| crystal | space group | system | method | remark | result | lab value |
|---|---|---|---|---|---|---|
| B8 MgTe | - | substitutional Rh on the Mg site (RhMg), 1/18 substitution | SCAN+rVV10 | doubtful: it includes the strain energy of another functional's geometry | substitution energy 2.31 eV | - |
| Pt₃Si | C2/m, No. 12 | substitutional Ir on the Pt site (IrPt) (site 2 of 3), 1/24 substitution | r²SCAN | - | substitution energy 0.50 eV | - |
| TaVCo | Ima2, No. 46 | - | r²SCAN | - | calculated density 11.58 g cm⁻³; mean nearest-neighbour (NN) spacing 2.474 angstrom; a-axis lattice constant 4.840 angstrom; b 5.909 angstrom; c lattice constant 5.834 angstrom; average bond length from Ta to its 15 closest atoms 2.880 angstrom | - |
| C38-type MnAlGe(100) surface | - | 9.6-Å-thick slab | GGA-PBEsol | - | mean nearest-neighbour (NN) spacing 2.473 angstrom; vertical distance between the film's topmost and bottommost nuclei 7.986 angstrom; closest atom–atom distance 2.431 angstrom | - |
| Ba₂V₂O₇(110) surface | C2/m, No. 12 | 18.5-Å-thick slab | HSE | - | computed lowest direct bandgap 5.055 eV | bulk Ba2V2O7 (P-1): band gap = 3.09 eV (powder, UV-visible absorption edge) |
| TiVGe(101) surface | P4/nmm, No. 129 | 9.5-Å-thick slab | r2SCAN+rVV10 | - | E_vac − E_F 3.24 eV | - |
| Sc₃ZrPd₁₂ | P4/mmm, No. 123 | substitutional Ti on the Sc site (TiSc) (site 2 of 2), 1/6 substitution | r2SCAN+rVV10 | - | substitution energy 0.75 eV | - |
| B₅N₄As | Imm2, No. 44 | - | GGA-PBEsol | - | a-axis lattice constant 2.705 angstrom; b 13.83 angstrom; c lattice constant 3.827 angstrom | - |